copper aluminum ditelluride [I4̄2d] | r²SCAN | theoretical electronic band gap: 1.65 eV; vs measured: band gap = 2.06 eV (chalcopyrite, 300 K)
MgHgSe₂ [I4̄2d] | r²SCAN | theoretical electronic band gap: 1.21 eV
Zr₂MoIn [P4/mmm] | r²SCAN | theoretical electronic band gap: 0.00 eV
Ba3Lu4O9 [R32] | r²SCAN | theoretical electronic band gap: 3.60 eV; vs measured: Ba3Lu4O9 (R3): band gap = 5.64 eV (powder, diffuse reflectance)
Lu(SeO₃)F [P2₁/m] | HSE | theoretical electronic band gap: 5.28 eV
cubic dititanium carbide | r²SCAN | theoretical electronic band gap: 0.00 eV
Ga4SnO8 [C2/m] | HSE | theoretical electronic band gap: 4.05 eV
Ba2HfO4 [I4/mmm] | r²SCAN | theoretical electronic band gap: 3.84 eV
ZnTe [F-43m] | HSE | theoretical electronic band gap: 2.24 eV; vs measured: band gap = 2.26 eV (298 K)
Ta₂CoSi₂ [C2/m] | r²SCAN | theoretical electronic band gap: 0.00 eV
scheelite hafnium germanate | HSE | theoretical electronic band gap: 6.21 eV
Ti₃InC₂ MAX phase | r²SCAN | theoretical electronic band gap: 0.00 eV
vanadium aluminum carbide MAX phase [P6₃/mmc] | r²SCAN | theoretical electronic band gap: 0.00 eV; vs measured: band gap = 0 eV (MAX phase, a metal, no gap)
double perovskite Ca₂AlTaO₆ | evGW0 | theoretical electronic band gap: 7.00 eV
NaNiSbO₄ [Imma] | r²SCAN | theoretical electronic band gap: 1.63 eV
CaAl2O4 [P21/m] | an optimally tuned hybrid | theoretical electronic band gap: 8.42 eV
CdAlBiTe [R3m] | r²SCAN (remark: without spin-orbit coupling) | theoretical electronic band gap: 0.38 eV
Lu5Ge3 [P63/mcm] | r²SCAN | theoretical electronic band gap: 0.00 eV
Ta₃Nb [P4/mmm] | r²SCAN+rVV10 | theoretical electronic band gap: 0.00 eV
HfZrC [C2/m] | r²SCAN | theoretical electronic band gap: 0.00 eV
BaSc₂Te₄ [Pnma] | DD-RSH-CAM with spin-orbit coupling | theoretical electronic band gap: 0.99 eV
SrCuScTe₃ [Cmcm] | TASK | theoretical electronic band gap: 0.91 eV
γ-yttrium pyrosilicate | r²SCAN | theoretical electronic band gap: 5.61 eV
HfTaAlC [P6̄m2] | r²SCAN+rVV10 | theoretical electronic band gap: 0.00 eV
trirutile Ta₂VO₆ | r²SCAN | theoretical electronic band gap: 0.51 eV
rocksalt quicklime [Fm3̄m] | r²SCAN | theoretical electronic band gap: 4.20 eV; vs measured: band gap = 7.0 eV
BaMg₅Sn₂ [Immm] | r²SCAN | theoretical electronic band gap: 0.00 eV
chalcopyrite CdSnP2 [I-42d] | HSE | theoretical electronic band gap: 1.14 eV; vs measured: band gap = 1.17 eV (chalcopyrite, direct, lowest interband transition A)
Ruddlesden-Popper Ba₂ZrO₄ [I4/mmm] | evGW0 | theoretical electronic band gap: 5.45 eV
Sr₃Ga₂O₆ [R3] | HSE | theoretical electronic band gap: 4.55 eV
La2GeAs [Cmcm] | r²SCAN | theoretical electronic band gap: 0.00 eV
monoclinic aluminum niobate | HSE | theoretical electronic band gap: 5.12 eV